Formula  Symmetry  Case  Method  Remark  Result  observed
tetragonal CsNaTe  P4/nmm  -  PBEsol  -  V/N 39 Å^3/atom  -
monoclinic CaIrO4  P2_1/c  Os_{Ir} defect, sublattice concentration 1/4  PBEsol  doubtful: two programs disagree under PBEsol  energy of substitution -1.8 eV  -
Hf3Se4Te2  C2/m  neutral Se interstitial, 27-atom cell, from the pure elements  HSE06+D3(BJ)  doubtful: it includes the strain energy of another functional's geometry  ΔE_f 1.1 eV  -
(1 1 0)-oriented monoclinic K2RuBr6 surface  C2/m  11.7 Å thick film  r2SCAN  -  ionization energy 5.9 eV  -
RuAl2  I4/mmm  Pb substituting for Ru, 1 in 16  HISS+SOC  -  calculated largest gap near E_F 0.580 eV; calculated energy gap between occupied and unoccupied states 0.000 eV  undoped RuAl2 (Fddd): band gap = 0.3 eV (polycrystal, 95% dense, Arrhenius fit of resistivity above 500 K)
Ti2RhNiSb2  R3m  neutral Ni vacancy, 24-atom cell, from the pure elements  SevenNet-0 (machine-learned potential)  -  ΔE_f 1.2 eV  -
monoclinic BaSbGaS4  P2_1/m  Br_{S} defect (site 1 of 3), sublattice concentration 1/16  mTASK  doubtful  total magnetic moment per cell 1 μ_B  -
(1 0 1)-oriented tetragonal Sn4SbAs2 surface  I-42m  10.5 Å thick film  PBEsol  -  work function 4.4 eV  -
In6AsSb5  P4mm  Cd substituting for In (next to 2 In and 8 Sb), 1 in 12  PBEsol  -  electronic density of states near the Fermi level (within about 0.4 eV) 0.420 states/eV per atom  -
cubic RhAu7  Fm-3m  Ga_{Au} defect (next to 12 Au), sublattice concentration 1/28  HSE06  -  electronic density of states near the Fermi level (within about 0.4 eV) 0.387 states/eV per atom  -
(0 1 0)-oriented orthorhombic ordered K0.6Na0.4I surface  Immm  3.4 Å thick film  SevenNet-l3i5 (machine-learned potential)  -  surface energy σ 0.1 J m-2  -
monoclinic SrCaAuAsO6  Cm  -  AM05  doubtful: it includes the strain energy of another functional's geometry  heat of formation -1.7 eV per atom  -
orthorhombic Mg5VRh6  Cmmm  -  N12  -  heat of formation -0.5 eV per atom  -
orthorhombic Sc2Ni2Si  Immm  -  HSE06  -  electronic density of states near the Fermi level (within about 0.4 eV) 0.469 states/eV per atom  -
rhombohedral hafnium(IV) sulfide (HfS2)  R-3m  -  r²SCAN+rVV10  -  V/N 23 Å^3/atom  -
trigonal ordered PtSe1.2Te0.8  P3m1  S_{Se} defect (site 4 of 6), sublattice concentration 1/18  rVV10  -  energy of substitution 0.0 eV  -